Within rVV10, a sheet of ZrSn2Se6 (R-3) (1 layer) is found to have an electron affinity χ of 6.01 eV. Ir_Te in hexagonal gallium telluride (P6_3/mmc) (1/16 substitution) was studied in rev-vdW-DF2 (remark: doubtful: it includes the strain energy of another functional's geometry), where its energy of substitution equals 3.00 eV. Within HSE06+D3(BJ), Nb3TeI7 (P3m1) is found to have a calculated lowest direct bandgap of 1.184 eV. Within r²SCAN, Sb_As (site 2 of 3) in orthorhombic As4La2Rh3V (C222) (1/12 substitution) is found to have an a of 6.178 angstrom, a cell parameter along the b axis of 6.184 angstrom, a c-axis lattice parameter of 10.05 angstrom, an average distance from the impurity site to the 4 nearest atoms of 2.560 angstrom and a relative change in volume per atom of 1.310 %. Within r²SCAN, Sc substituting for Ca (next to 12 Au and 2 Ca) in Ca2Au3Bi (P6/mmm) (1 in 12) (remark: doubtful) is found to have a DOS within ~0.4 eV of EF of 0.322 states/eV per atom. Si substituting for As (site 1 of 2) in Ga3NPAs (P3m1) (1 in 8) was studied in r2SCAN+rVV10 (remark: doubtful: the moment doesn't fit the electron count, so bands are partly filled on this k-mesh), where its net magnetic moment of the simulation cell (spin only) equals 0.775 μB and its largest on-site spin moment equals 0.110 μB. Within DD-RSH-CAM, neutral Ti_i in cubic Hf3O8Ti (P-43m) (periodic cell with 24 atoms) is found to have a calculated largest energy gap near the Fermi level of 3.445 eV and a calculated energy separation between the highest filled and lowest empty states of 1.775 eV. Within HSE, In_Cd (site 3 of 3) in tetragonal Cd5Se3Te2 (I-4m2) (1/15 substitution) is found to have a calculated largest energy gap near the Fermi level of 1.038 eV and a calculated energy separation between the highest filled and lowest empty states of 0.000 eV. Measurements on CdSe0.6Te0.4 (hexagonal, P63mc) find a band gap of 1.55 eV (film, optical absorption). Within r²SCAN, tetragonal Cu2HfSi2(100) surface (I4/mmm) (5.5-Å-thick slab) is found to have a mean nearest-neighbor separation of 2.396 angstrom, a height difference between the highest and lowest nuclei in the film of 4.015 angstrom and a shortest interatomic distance of 2.286 angstrom. Within r²SCAN, the (010) surface of Hf2CuGe2 (C2/m) (7.6 Å film) is found to have a DOS within ~0.2 eV of EF of 0.658 states/eV per atom. rhombohedral AsIn4P3(11-20) surface (R3m) (6.3-Å-thick slab) was studied in PBEsol+D3(BJ), where its ionization potential (IP) equals 5.13 eV. Within N12, tetragonal GaGeMn (P4/nmm) is found to have a DOS within ~0.4 eV of EF of 0.596 states/eV per atom, a spin polarization ratio near the Fermi energy of -43.08 % and a largest on-site spin moment of 1.664 μB. Experiment gives it an ordered moment of 1.66 μB (Cu2Sb type, for Mn, M(I) site).